crystal & space group & case & theory & remark & net magnetization [μ_B/atom] & measured \\
\hline
TiFeCoSi & F-43m & +1.5% biaxial strain in the (001) plane & MS-B86bl & - & 0.25 & unstrained TiFeCoSi (F-43m): saturation moment per atom 0.3108 μB (magnetometry) \\
NiGeO3 & #161 & - & LDA & not the ground state & 0.40 & - \\
SrRuFeGe2 & #22 & - & r2SCAN & - & 0.48 & - \\
Pt3Ni2Au & P4/mmm & at 10 GPa & PBEsol & - & 0.34 & - \\
Ce3GaO & Pm-3m & - & PBEsol+SOC & - & 0.24 & - \\
D03 Fe3Ge & - & uniaxial ε_[111] = +2.4%, ε_⊥ = 0 & optB88-vdW & - & 1.32 & unstrained Fe3Ge (Fm-3m): saturation moment per atom 1.323 μB (saturation magnetisation) \\
W2Co3Cu & #166 & - & PBEsol+SOC & - & 0.22 & - \\
BaOsRuO6 & #149 & - & PBEsol+SOC & - & 0.00 & - \\